First-principles data

GGA-PBEsol predicts that MnCrIr6Si8 in R3, no. 146 has a magnetization M of 0.17 μB/atom.
GGA-PBE predicts that CsGaS2-mC16 has a volume of 33.2 Å3/atom. In experiments on it, the volume is 30.83 Å³/atom (diffraction).